triclinic Be<sub>8</sub>Na<sub>5</sub>O<sub>11</sub>Rb (P-1) | DFT-r2SCAN | volume 10.7 Å³/atom [experiment: volume = 10.89 Å³/atom (diffraction)]
tetragonal Ba<sub>2</sub>Ga<sub>4</sub>MgPt<sub>3</sub> (P-4m2) | DFT-r2SCAN | volume 21.8 Å³/atom
ZrPtSi3 (P2/m) | DFT-r2SCAN | volume 16.7 Å³/atom
tetragonal Au<sub>4</sub>Ga<sub>3</sub>InSr<sub>2</sub> (P-4m2) | DFT-r2SCAN | volume 22.2 Å³/atom